Simulation summary

Compound & Space group & System & Functional & Remark & Result & experiment \\
\hline
alpha-V₂O₅ & Pmmn & Cu replacing vanadium, sublattice concentration 1/8 & HSE06 & doubtful & calculated largest gap near E_F 1.783 eV & undoped V2O5 (Pmmn): band gap = 2.23 eV \\
AgAlSe2 & P-4m2 & Cd substituting for Ag, 1 in 8 & HSE06 & - & calculated largest gap near E_F 1.564 eV; calculated energy gap between occupied and unoccupied states 0.000 eV & undoped AgAlSe2 (I-42d): band gap = 2.55 eV \\
CsYZnTe₃ & Cmcm & Ni replacing Zn, sublattice concentration 1/6 & r2SCANh & doubtful & calculated largest gap near E_F 1.237 eV & - \\
BaPbHgO₂Br₂ & Cm & Cu replacing Hg, sublattice concentration 1/4 & HSE06 & doubtful & calculated largest gap near E_F 2.131 eV & - \\